Simulation summary

GGA-PBEsol run on orthorhombic ordered In0.5Ga0.5S [Pmn2_1], uniaxially strained by -2.4% along [010], zero transverse strain (remark: doubtful: it relaxed to a cell whose proportions differ from the given one's by over 8%) finished: strain energy = 5.876 meV/atom, uniaxial stress σ (positive in tension) = -3.862 GPa
GGA-PBEsol run on tetragonal CaLa2InS [P4/mmm] finished: bulk modulus = 51 GPa
HISS run on orthorhombic RhCu2In [Cmmm] finished: calculated bandgap = 0.00 eV
HSE06 run on cubic CaCdCu4 [F-43m] finished: calculated bandgap = 0.00 eV
r²SCAN run on tetragonal Ag2CuIn [I4/mmm] finished: wavenumber of the lowest-lying optical phonon at the Brillouin zone centre (negative if imaginary) = 81.12 cm⁻¹
HSE06+BSE run on tetragonal NaO [P4_2/mnm] finished: binding energy of the lowest Q = 0 exciton = 3.434 eV, spectral position of the lowest-energy bright exciton = 2.995 eV, lowest photon energy hν with α ≥ 10 μm⁻¹ = 2.939 eV
LDA run on monoclinic HfSnPt2Se8 [P2/m], -2.4% axial strain in the [100] direction finished: strain energy = 3.391 meV/atom, uniaxial stress σ (positive in tension) = -2.025 GPa
r²SCAN run on orthorhombic Sc4GaAs5 [Imm2] finished: hole eff. mass (directional harmonic avg.) = 1.127 m_e
GGA-PBEsol run on Sr2PtCo3 [R-3m] finished: E_f = 0.04 eV/atom
r²SCAN+D3(BJ) run on monoclinic ZrPdGa [Cm] finished: cell volume per atom = 16.8 Å3/atom
WC run on infinite-layer SrCuO2, +1.5% axial strain in the [100] direction finished: calculated bandgap = 0.00 eV [measured: unstrained SrCuO2 (Cmcm): band gap = 1.42 eV (single crystal, 300 K, polarized absorption)]
r²SCAN run on monoclinic K2GaYO4 [P2/m], constrained to the K2GaInO4 lattice finished: calculated lowest direct bandgap = 3.599 eV
HSE06 run on BaCaCu2P2 [P-3m1] finished: elastic stiffness c44 = 42.71 GPa, ν_VRH = 0.211, polycrystalline longitudinal sound velocity = 5.216 km/s, polycrystalline transverse sound velocity = 3.157 km/s, Debye temperature from elastic constants = 377.1 K
HSE06+D3(BJ) run on monoclinic GaTe [C2/m] finished: calculated bandgap = 1.68 eV [measured: band gap = 1.66 eV (monoclinic layered, photoluminescence)]
PET-OMAD-S (machine-learned potential) run on MoN [P63/mmc], -2.4% biaxial strain in the (10-10) plane finished: strain energy = 22.18 meV/atom, half-trace of the in-plane stress tensor (compression negative) = -15.78 GPa
PET-MAD-S 1.6 (machine-learned potential) run on monoclinic Na2NiZnO4 [P2/m], -2.4% axial strain in the [100] direction finished: strain energy = 3.685 meV/atom, uniaxial stress σ (positive in tension) = -4.963 GPa
LDA run on monoclinic HgCd2STe2 [C2] finished: wavenumber of the lowest-lying optical phonon at the Brillouin zone centre (negative if imaginary) = 30.99 cm⁻¹
B3LYP run on monoclinic Mg2BN2I [C2/c] finished: bulk modulus = 67 GPa
r²SCAN+D3(BJ) run on trigonal HfSn2Te6 [P-3m1], (0001)-plane biaxial strain: +2%, cell clamped out of plane (remark: without LO-TO splitting) finished: top zone-centre optical mode = 193 cm⁻¹
GAM run on monoclinic Ba2YZrO6 [C2/m] finished: cell volume per atom = 16.4 Å3/atom
N12 run on Cu3AuI4 [P-43m] finished: n_e − n_o = 0.000
HSE06+BSE run on orthorhombic tridymite (SiO2) [C2221], -0.8% uniaxial strain along [100] finished: binding energy of the lowest Q = 0 exciton = 1.323 eV, n_BSE(589 nm) = 1.531 [measured: unstrained SiO2 (amorphous): refractive index = 1.46 (glass); unstrained SiO2 (α-quartz, P3121): exciton binding energy = 0.6 eV (single crystal, approximate, absorption edge minus first exciton peak)]
GGA-PBEsol run on monoclinic Mg2Zn4SbAs3 [Cm] finished: E_f = -0.25 eV/atom
HSE06 run on tetragonal SrAg2GaGe [I4mm] finished: bulk modulus = 60 GPa
MACE-MPA-0 (machine-learned potential) run on cubic Pt2Si [Fm-3m] finished: wavenumber of the lowest-lying optical phonon at the Brillouin zone centre (negative if imaginary) = 150.8 cm⁻¹
LAK run on tetragonal ZrNbN2 [P4/mmm] (remark: doubtful: the pseudopotential, basis or grid may have caused an error) finished: cell volume per atom = 11.9 Å3/atom
PET-OMat-S+D3(BJ) (machine-learned potential) run on monoclinic Hf2SnSSe5 [Cm], +1% axial strain in the [010] direction finished: strain energy = 0.705 meV/atom, uniaxial stress σ (positive in tension) = 0.916 GPa
SCAN+rVV10 run on orthorhombic SiC [Cmmm] finished: calculated bandgap = 0.00 eV [measured: SiC (6H, P63mc): band gap = 3.03 eV (0 K, indirect)]
GGA-PBEsol run on rhombohedral Sr2Rh3Sn [R-3m] finished: E_f = -0.45 eV/atom
GGA-PBEsol run on W3NbC4 [P-6m2] finished: elastic stiffness c33 = 916.1 GPa, elastic stiffness c44 = 240.5 GPa, ν_VRH = 0.240, polycrystalline longitudinal sound velocity = 7.088 km/s, polycrystalline transverse sound velocity = 4.144 km/s, Debye temperature from elastic constants = 624.4 K
revM06 run on tetragonal Fr2NbSeCl5 [I4mm] finished: calculated lowest direct bandgap = 4.587 eV
HSE06 run on orthorhombic ordered LaGe0.5Si0.5 [Pmc2_1] finished: cell volume per atom = 26.2 Å3/atom